Q: What does PBEsol give for MgLaLuO4 in I4mm, no. 107 (at a pressure of 4.5 GPa) (remark: doubtful)?
A: The hole mass (harmonic mean over directions) is 2.294 m_e.

Q: What does r2SCANh give for ScInSiGeO7 in P1, no. 1 (biaxially strained by -1.2% in the (001) plane)?
A: The calculated band gap is 4.98 eV.

Q: What does WC give for Cd2NF in R-3m, no. 166?
A: The density of states within about 0.2 eV of the Fermi level is 0.164 states/eV per atom and the mean Fermi velocity is 2.334 10⁵ m/s.

Q: What does PBE give for Zn2In2O5 in P63/mmc, no. 194?
A: The volume is 13.5 Å³/atom.

Q: What does r2SCAN give for Mg3Cd3Zn2O8 in Pmm2, no. 25 (biaxially strained by +3% in the (001) plane) (remark: doubtful)?
A: The hole mass (harmonic mean over directions) is 3.328 m_e.

Task: estimate the LAK result for Pd2Ge in P63/mmc.
Answer: density of states within about 0.2 eV of the Fermi level 0.457 states/eV per atom

Task: estimate the PBE result for ordered BaSe0.75S0.25 in Pm-3m, no. 221.
Answer: shear modulus (Hill average) 21.91 GPa, Young's modulus (Hill average) 54.95 GPa, elastic constant C11 82.24 GPa, elastic constant C12 14.72 GPa and elastic constant C44 16.29 GPa

Q: What does PET-OMAD-S (machine-learned potential) give for Y2BAlN4 in Pmm2, no. 25?
A: The volume is 12.3 Å³/atom.

Task: estimate the HSE06@PBE result for trigonal Se in P3221 (+1.5% uniaxial strain along [11-20]).
Answer: calculated band gap 1.06 eV
As measured, unstrained Se (hexagonal, P3121) has a band gap of 1.74 eV (300 K, direct).

Q: What does PBE+D3(BJ) give for MoSTe in R3m, no. 160?
A: The volume is 20.4 Å³/atom.

Q: What does LDA give for MnSiN2 in Pna21, no. 33 (biaxially strained by +1% in the (010) plane)?
A: The net moment is 0.00 μB/atom.

Q: What does PET-OMAD-S (machine-learned potential) give for α-Ga2O3 in R-3c (-1% uniaxial strain along [0001])?
A: The volume is 9.7 Å³/atom.
In experiments on unstrained Ga2O3 (C2/m), the volume is 10.44 Å³/atom (273 K, diffraction).

Q: What does PBE give for CuZn in R-3m, no. 166?
A: The volume is 13.0 Å³/atom.
In the lab, CuZn (Pm-3m) shows a volume of 12.77 Å³/atom (diffraction).

Task: estimate the PBEsol result for lithium niobate-type ZnGeO3.
Answer: calculated band gap 1.70 eV

Q: What does LDA give for K2CoNiF6 in P4/mmm, no. 123 (remark: doubtful: it includes the strain energy of another functional's geometry)?
A: The energy of formation is -2.24 eV/atom.

Task: estimate the MACE-MPA-0+D3(BJ) (machine-learned potential) result for Sc3GaAlN5 in I4mm, no. 107.
Answer: elastic constant C44 144.8 GPa, Poisson's ratio (Hill average) 0.233, longitudinal speed of sound in a polycrystal 9.075 km/s, transverse speed of sound in a polycrystal 5.352 km/s and elastic Debye temperature 807.2 K

Task: estimate the PBE result for rock-salt YSb in Fm-3m (on the lattice of YBi).
Answer: density of states within about 0.2 eV of the Fermi level 0.140 states/eV per atom, shear modulus (Hill average) 31.70 GPa, Young's modulus (Hill average) 77.95 GPa, elastic constant C11 112.7 GPa, elastic constant C12 15.73 GPa and elastic constant C44 23.70 GPa

Task: estimate the MACE-MPA-0 (machine-learned potential) result for SnMoS4 in P2/m, no. 10 (remark: doubtful: it includes the strain energy of another functional's geometry).
Answer: energy of formation -0.37 eV/atom

Task: estimate the PBEsol result for MgZnGe2O6 in R3.
Answer: bulk modulus 179 GPa

Q: What does MACE-MPA-0 (machine-learned potential) give for CdSiBi2 in P3m1, no. 156?
A: The lowest optical phonon at the zone centre (negative if imaginary) is 24.10 cm⁻¹.

Task: estimate the PET-OMAD-S (machine-learned potential) result for hexagonal WN in P-6m2, no. 187 (biaxially strained by -0.75% in the (0001) plane).
Answer: volume 10.0 Å³/atom
In the lab, unstrained WN (P-6m2) shows a volume of 10.23 Å³/atom (diffraction).

Task: estimate the PBEsol result for PbGe5 in C2/m (+3% uniaxial strain along [100], other dimensions held) (remark: doubtful).
Answer: energy relative to the unstrained cell 7.121 meV/atom

Task: estimate the PBEsol result for HfAuAl in F-43m, no. 216.
Answer: energy of formation -0.54 eV/atom

Q: What does PBEsol give for PdZnP4 in Pc, no. 7 (under uniaxial strain of -3% in the [001] direction, other dimensions fixed)?
A: The calculated band gap is 0.30 eV.